DFT results

According to PET-OMat-S (machine-learned potential), W$_8$PbTa$_7$ [C2/m] (short dopant–dopant distance) has an energy of the pair relative to the two isolated defects of -0.103 eV.
According to HSE12, cubic Zn$_3$N$_2$ has a calculated largest spacing between adjacent energy levels near the Fermi level of 1.283 eV and a calculated electronic gap between occupied and empty levels of 1.283 eV. In the lab, Zn3N2 (cubic anti-bixbyite, Ia-3) shows a band gap of 1.2 eV (film, optical transmittance and reflectance).